DFT results

According to PET-MAD-S 1.6 (machine-learned potential), MgCu2-type ZrW2 (-1.2% [111] uniaxial strain) has a V/N of 19 Å3/atom. As measured, unstrained ZrW2 (Fd-3m) has a volume of 18.51 Å³/atom (diffraction).
According to PBEsol, Pb3S2Se (P-3m1) has a unit-cell parameter a of 4.220 Å, a c of 10.33 Å, a theoretical density of 7.969 g/cc and an average nearest-neighbor distance of 2.970 Å.
At the PBE+D3(BJ) level, ZnTe (F-43m) (+3% biaxial strain in the (001) plane, other dimensions held) shows a calculated energy band gap of 1.0 eV. Measurements on unstrained ZnTe (F-43m) find a band gap of 2.39 eV (2 K).
At the PBE+D3(BJ) level, AlSb (aluminium antimonide) shows a G_VRH of 29.49 GPa, a VRH-averaged elastic modulus E of 74.97 GPa, a c11 of 81.50 GPa, a c12 of 41.14 GPa and a c44 of 38.02 GPa. Measurements on it find a shear modulus of 31.9 GPa, a Young's modulus of 79.4 GPa (zincblende, isotropic polycrystal average), a C11 of 89.39 GPa (sphalerite, 300 K, ultrasonic wave propagation), a C12 of 44.27 GPa (single crystal, 300 K) and a C44 of 41.55 GPa (sphalerite, 300 K, ultrasonic wave propagation).
At the WC level, Ta3NbC4 (C2/m) (+3% biaxial strain parallel to (001)) shows a N(E) within ~0.2 eV of EF of 0.356 states/eV per atom.
At the PBEsol+D3(BJ) level, In2GaAs3 (Cm) (ordered variant in Cm) shows a calculated energy band gap of 0.0 eV.
According to MEAM (force field), hexagonal close-packed aluminium ((0001) in-plane biaxial strain of -2.4%, no out-of-plane cell relaxation) has a wavenumber of the lowest-lying optical phonon at the Brillouin zone centre (negative if imaginary) of 123.3 cm^-1.
At the PET-OMat-S (machine-learned potential) level, HfTa2Nb2N5 (R3m) shows a c44 of 152.9 GPa.
According to GW (G0W0@PBEsol), Sc3LaO6 (R3) (at the lattice parameters of Sc3InO6) has a calculated smallest direct gap of 6.541 eV.
At the PBEsol level, La2AlAs3 (P-6m2) (at 0.5 GPa) shows a V/N of 25 Å3/atom.
According to PET-OMat-S (machine-learned potential), HgZnSnS4 (I-4) (-4.5% strain along the [110] axis, no transverse cell relaxation) has an energy difference ΔE with respect to the unstrained lattice of 9.109 meV atom⁻¹ and a uniaxial tensile stress (negative in compression) of -2.617 GPa.
At the SevenNet-l3i5 (machine-learned potential) level, Cs2TaNbO6 (Pmm2) shows a V/N of 19 Å3/atom.